Calculated properties

8H-silicon carbide in P63mc, no. 186, +0.75% uniaxial strain along [11-20] by r2SCAN meta-GGA => computed lowest direct band-gap energy E_dir 3.267 eV [measured: unstrained SiC (3C, F-43m): smallest direct gap = 5.8 eV (X5v-X1c critical point transition, assigned with band calculation, reflectivity)]
orthorhombic Ba2LaCu2TlO7 in Pmm2, no. 25, +1% uniaxial strain along [001] by r2SCAN meta-GGA => volume per atom 15.0 Å³ per atom
rhombohedral ordered AlP0.5As0.5 in R3m, no. 160, +3% uniaxial strain along [0001] by GFN1-xTB (tight binding) => strain-induced change in total energy 6.529 meV atom⁻¹, uniaxial normal stress (compression negative) 3.241 GPa
SnSiO4 in P2 by DFT (PBE) => average electron effective mass 0.51 m_0
tetragonal HfSn3O8 in P-42m, no. 111, at 2 GPa by DFT (PBEsol) => reciprocal of the direction-averaged inverse hole effective mass 1.312 m_0
trigonal Si2CGe in P3m1, no. 156 by r2SCAN meta-GGA (remark: doubtful: it includes the strain energy of another functional's geometry) => formation energy from the elements 0.34 eV per atom
hexagonal Ti4InAlN2 in P-6m2, no. 187, +1.2% biaxial strain in the (11-20) plane by DFT-LDA => computed bandgap 0.00 eV
tetragonal PrNi2B2C in I4/mmm, no. 139, +1.2% biaxial strain in the (110) plane by SevenNet-0 (machine-learned potential) => volume per atom 11.7 Å³ per atom
cubic Mn (manganese metal) in Im-3m, no. 229 by r2SCAN meta-GGA (remark: not the ground state) => volume per atom 10.9 Å³ per atom [measured: Mn (I-43m): volume = 12.20 Å³/atom (diffraction)]
tetragonal Pt5InP in P4/mmm, no. 123, +1.5% biaxial strain in the (001) plane by MACE-MPA-0 (machine-learned potential) => strain-induced change in total energy 6.131 meV atom⁻¹, ⟨σ∥⟩ (tension positive) 3.956 GPa
NiO in R-3m, +1% biaxial strain in the (0001) plane by BLYP => net spin moment 0.00 μB/atom
tetragonal MgNb2O6 (magnesium niobate) in P42/mnm, no. 136 by HSE06@PBE => computed bandgap 4.16 eV [measured: MgNb2O6 (Pbcn): optical gap = 4.2 eV (single crystal, 15 K, optical absorption edge)]